formula & symmetry & functional & remark & ΔEf [eV/atom] & measured \\
\hline
ZrTi7C2N2 & Imm2 & LAK & doubtful: it includes the strain energy of another functional's geometry & -1.01 & - \\
BeK3P2Rb & R3m, rhombohedral & PET-OMat-S (machine-learned potential) & - & -0.38 & - \\
GeLaRh & P4/nmm, tetragonal & HSE06 & - & -1.06 & - \\
cubic TiS2 & Fd-3m & PBEsol & - & -1.35 & TiS2 (hexagonal, P-3m1): formation enthalpy -407.1 kJ/mol (298 K) \\
AlBiInSb & Pmm2, orthorhombic & PET-MAD-S 1.6 (machine-learned potential) & - & -0.13 & - \\
In2SSn2Te4 & P-3m1, trigonal & HSE06 & doubtful: it includes the strain energy of another functional's geometry & -0.32 & - \\
Al3As3GaSb & Cm, monoclinic & rSCAN & doubtful: it includes the strain energy of another functional's geometry & -0.50 & - \\
ordered W0.75Mo1.25Ta & Imm2, orthorhombic & r2SCAN & - & -0.12 & - \\
La6O2Pb3 & I4/mmm, tetragonal & PBEsol & - & -1.47 & - \\
Br2HfI4Li2 & C2/m, monoclinic & LAK & doubtful: it includes the strain energy of another functional's geometry & -1.45 & - \\
NbNi5 & Cmmm & r2SCAN+rVV10 & - & -0.15 & - \\
Br2Rb & C2/m, monoclinic & HSE06 & - & -1.33 & - \\
ordered Rb2Te0.5Se0.5 & P4/mmm, tetragonal & PBEsol & - & -1.01 & - \\
InNZr2 & R-3m, rhombohedral & r2SCAN & - & -1.19 & - \\
Ga5N2Sb3 & R3m, rhombohedral & vdW-DF-cx & doubtful: it includes the strain energy of another functional's geometry & 0.17 & - \\
ClF5Pb2 & I4mm, tetragonal & SevenNet-0 (machine-learned potential) & - & -1.89 & - \\
Al5Ga & P-3m1, trigonal & PET-MAD-S 1.6 (machine-learned potential) & - & 0.03 & - \\
B2KLiO4 & I-4, tetragonal & PBEsol & - & -2.16 & - \\
YNbP2 & R-3m & HSE06 & - & -1.28 & - \\
MoO4Sr & C2/c, monoclinic & r2SCAN & - & -2.70 & MoO4Sr (I41/a): formation enthalpy -1549 kJ/mol (298 K, Kubaschewski's thermochemical tables) \\
AsB4N2P & Pmm2, orthorhombic & r2SCAN+rVV10 & doubtful: it includes the strain energy of another functional's geometry & -0.20 & - \\
YZrAl4 & F-43m & LDA & - & -0.56 & - \\
Ti2VGeSi5 & C2 & PBEsol & - & -0.59 & - \\
Cd5S2Se2Te & R3m, rhombohedral & TM & doubtful: it includes the strain energy of another functional's geometry & -0.48 & - \\
AlMg4 & Immm, orthorhombic & r2SCAN & - & 0.03 & - \\
AsBa2O6Sc & Fm-3m, cubic & r2SCAN & - & -2.87 & - \\
Cd4S4TeZn & I-4, tetragonal & HSE06 & - & -0.75 & - \\
AgCuPt2 & P4mm, tetragonal & r2SCAN & - & -0.04 & - \\
Ti3Ir2CuGaAl2 & Amm2 & HSE06 & - & -0.79 & - \\
Rh3Sn & P6_3/mmc, hexagonal & PBEsol & - & -0.27 & - \\
LaMg2Pt2 & I4/mmm, tetragonal & rVV10 & - & -0.94 & - \\
In4SSeTe4 & Pm & LDA & - & -0.35 & - \\